First-principles data

Ge1 I3 Tl1 (#62) by sX-LDA => calculated band-gap energy 2.4 eV
Ir4 Ni1 Pd4 (#44) by HSEsol => calculated band-gap energy 0.0 eV
Ga1 Ge1 Mn1 (001) surface (#139), thickness t = 11.5 Å by PBEsol+DMFT => calculated band-gap energy 0.0 eV
Ag1 Pd8 Te2 (100) surface (#12), thickness t = 13.8 Å by GGA-PBEsol => calculated band-gap energy 0.0 eV
Cu3In (I4/mmm), (100) surface, 3.8 Å film by HSE => calculated band-gap energy 0.0 eV
cobalt digermanide (100) surface (#12), thickness t = 3.6 Å by HISS => calculated band-gap energy 0.0 eV; vs measured: bulk CoGe2 (phase not stated): band gap 0 eV (metallic, no gap)
Ru2Ni3Al2Si3 (Amm2) by GGA-PBEsol => calculated band-gap energy 0.0 eV
BaCdO2 (Pnma), (001) surface, 6.0 Å film by r²SCAN => calculated band-gap energy 2.1 eV
anatase titania (#141) by AM05 => calculated band-gap energy 2.0 eV; vs measured: band gap 3.2 eV (anatase)
Hf2 Pt1 Si2 (#127) by GGA-PBEsol => calculated band-gap energy 0.0 eV
Ag2 Ba1 Ge1 S4 (001) surface (#23), thickness t = 8.0 Å by HSE12 => calculated band-gap energy 3.2 eV; vs measured: bulk Ag2 Ba1 Ge1 S4 (tetragonal, I-42m): band gap 2.12 eV
Al1 Hf1 Ni1 Pd1 (10-10) surface (#164), thickness t = 10.8 Å by r2SCAN+rVV10 => calculated band-gap energy 0.0 eV
Au1 Rh2 Y4, (10-11) film, about 12 Å thick, orientation given in the ordered crystal's axes, with lanthanum in place of the outermost yttrium by HSE => calculated band-gap energy 0.0 eV
Co1 Ru4 Ta2 Ti3 (110) surface (#99), thickness t = 8.6 Å by HISS => calculated band-gap energy 0.0 eV
Ga2Sn2Bi (I4/mmm), (101) surface, 3.8 Å film by GGA-PBEsol => calculated band-gap energy 0.0 eV
TiWNi2Si2 (P21/m), (010) surface, 9.0 Å film by HISS => calculated band-gap energy 0.0 eV
vanadium(IV) oxide, (110) film, thickness ≈ 13 Å, Se substituted for the outermost O by r²SCAN => calculated band-gap energy 0.0 eV
Cu2 Hf1 Sc3 (110) surface (#99), thickness t = 9.0 Å by HSE => calculated band-gap energy 0.0 eV
Ca2 Pd1 Pt1 (110) surface (#225), thickness t = 9.7 Å by HSE => calculated band-gap energy 0.0 eV
Sb1 Se4 Ti1 (#12) by rVV10 => calculated band-gap energy 0.0 eV
Cu1 Ni3 Sb1 Sn2 (010) surface (#8), thickness t = 9.9 Å by LDA => calculated band-gap energy 0.0 eV
Nb1 O8 Sc2 Ta1 (#3) by r²SCAN => calculated band-gap energy 3.9 eV
Gd1 La2 O3 (#164) by HSE => calculated band-gap energy 0.0 eV
Cd2 Cs1 Rb1 Sb2 (#12) by HSE => calculated band-gap energy 0.8 eV